Q: What does r²SCAN+D3(BJ) give for PtSrTeO6 in No. 149 (ε_biax = -3% in the (0001) plane)?
A: The calculated E_g (direct) is 3.189 eV.

Task: estimate the r²SCAN result for CuSiBiS in No. 160.
Answer: calculated E_g (direct) 0.726 eV

Q: What does DFT-LDA give for α-quartz silicon dioxide?
A: The calculated E_g (direct) is 6.122 eV.
Experimentally, SiO2 (P42/mnm) has an optical gap of 8.75 eV (single crystal, 290 K, optical absorption threshold).

Task: estimate the HSE12s result for CaMgSi in F-43m.
Answer: calculated E_g (direct) 1.629 eV and directional harmonic mean hole mass ⟨1/m_h*⟩⁻¹ 0.903 m_0
When CaMgSi (Pnma) is measured, the band gap is 0.26 eV (photoemission).

Task: estimate the DFT-LDA result for rhombohedral Sb2Te3 in R-3m (+2.4% shear strain between [1-100] and [11-20]) (remark: doubtful: the gap is so narrow that the bands may be crossed or inverted).
Answer: calculated E_g (direct) 0.158 eV

Q: What does TM give for HfTi2S6 (hafnium titanium sulfide) in No. 162 (fixed HfNb2S6 cell)?
A: The calculated E_g (direct) is 0.847 eV.

Q: What does HISS give for HgCd2STe2 in No. 44?
A: The calculated E_g (direct) is 1.252 eV and the directional harmonic mean hole mass ⟨1/m_h*⟩⁻¹ is 0.234 m_0.

Q: What does GLLB-SC give for Ga5P4Sb in Imm2 (-0.5% biaxial strain in the (100) plane)?
A: The calculated E_g (direct) is 1.318 eV.

Q: What does HSE give for Cu2BaGeS4 in No. 152 (ε_biax = +0.8% in the (0001) plane)?
A: The calculated E_g (direct) is 2.381 eV.
Measurements on unstrained Cu2BaGeS4 (P3121) find a band gap of 2.47 eV (powder).

Task: estimate the HSE result for Ga2AlP3 (gallium aluminum phosphide) in No. 119 (external pressure of 1.5 GPa).
Answer: calculated E_g (direct) 2.524 eV

Task: estimate the r²SCAN result for Na2RuO2Cl4 in I4/mmm.
Answer: calculated E_g (direct) 1.909 eV

Task: estimate the r²SCAN0 result for CsBi2F7 (cesium bismuth fluoride) in No. 65 (external pressure of 7.5 GPa).
Answer: calculated E_g (direct) 5.970 eV